## SrAg3 (R-3m)
MACE-MPA-0 (machine-learned potential) results
atomic volume: 26 A^3/atom

## BaCu₂O₂ (barium copper oxide) (I4₁/amd, #141), +1% uniaxial strain along [100]
SevenNet-0 (machine-learned potential) results
atomic volume: 17 A^3/atom
expt.: unstrained BaCu2O2 (I41/amd): volume = 16.48 Å³/atom (diffraction)

## Nb (R3̄m, #166)
r²SCAN-L results
atomic volume: 19 A^3/atom
expt.: Nb (Im-3m): volume = 17.98 Å³/atom (diffraction)

## Cd4 Mg1 S4 Te1 (R3m, #160), +2.4% uniaxial strain along [0001]
GGA-PBEsol results
atomic volume: 26 A^3/atom

## Co-Ag-Ti-Al compound CoAg₃Ti₃Al (C222, #21)
MACE-MPA-0 (machine-learned potential) results
remark: doubtful: it relaxed to a cell whose proportions differ from the given one's by over 8%
atomic volume: 16 A^3/atom

## Sc-Au-Sn compound ScAu₂Sn (R3̄m, #166)
MACE-MPA-0 (machine-learned potential) results
atomic volume: 20 A^3/atom

## C2 In1 O1 Ti4 (P6̄m2, #187)
r²SCAN+rVV10 results
atomic volume: 12 A^3/atom

## As2 Bi1 Te3 (P3̄m1, #164)
PET-MAD-S 1.6+D3(BJ) (machine-learned potential) results
atomic volume: 29 A^3/atom

## Rh-Zn-Bi compound Rh₃Zn₂Bi (P3̄m1, #164)
r2SCAN meta-GGA results
atomic volume: 15 A^3/atom

## Hf-Ta compound HfTa (Pm3̄m, #221), -1.5% biaxial strain in the (001) plane
r²SCAN-L results
atomic volume: 20 A^3/atom

## C₂₈H₂₄N₂O₄S₄ (P1̄, #2), at 2 GPa
PET-MAD-S 1.6+D3(BJ) (machine-learned potential) results
atomic volume: 9 A^3/atom
expt.: C28H24N2O4S4 (P-1) at ambient pressure: volume = 10.78 Å³/atom (296 K, diffraction)

## SrCaZr₂O₆ (strontium calcium zirconium oxide) (I4̄2m, #121)
GGA-PBEsol results
atomic volume: 13 A^3/atom

## open-framework Si (Si24) (Cmcm)
modified Tersoff (force field) results
atomic volume: 22 A^3/atom
expt.: Si (Fd-3m): volume = 20.02 Å³/atom (300 K, diffraction)

## TiSn₃O₈ (titanium tin oxide) (Immm, #71), +2% biaxial strain in the (001) plane
r2SCAN meta-GGA results
atomic volume: 12 A^3/atom

## 1T-NbSe₂
r²SCAN+rVV10 results
atomic volume: 22 A^3/atom
expt.: NbSe2 (P-6m2): volume = 21.56 Å³/atom (diffraction)

## HfAgZn6 (P4/mmm)
r2SCAN meta-GGA results
atomic volume: 15 A^3/atom

## Ni-Cu-Sn compound Ni₂CuSn (Pmmn, #59)
MS1 results
atomic volume: 13 A^3/atom
expt.: Ni2CuSn (Fm-3m): volume = 13.05 Å³/atom (diffraction)

## CaSe₂ (calcium selenide) (Pna2₁, #33)
r2SCAN meta-GGA results
atomic volume: 26 A^3/atom

## BaFe₂Si (barium iron silicide) (P6₃/mmc, #194)
HISS results
remark: doubtful: the cell isn't fully relaxed
atomic volume: 23 A^3/atom

## Hf2CBi (P63/mmc)
vdW-DF-cx results
atomic volume: 18 A^3/atom

## V₂InN (vanadium indium nitride) (P6₃/mmc, #194)
SevenNet-0 (machine-learned potential) results
atomic volume: 14 A^3/atom

## gamma-TaNO, +0.8% biaxial strain in the (100) plane
GGA-PBEsol results
atomic volume: 14 A^3/atom
expt.: unstrained TaNO (C2/m): volume = 13.51 Å³/atom (diffraction)

## Ta-Co-Ni compound TaCoNi₂ (Amm2, #38)
EAM (force field) results
atomic volume: 12 A^3/atom

## MgSn3Se3Te (Pmm2)
SCAN results
atomic volume: 27 A^3/atom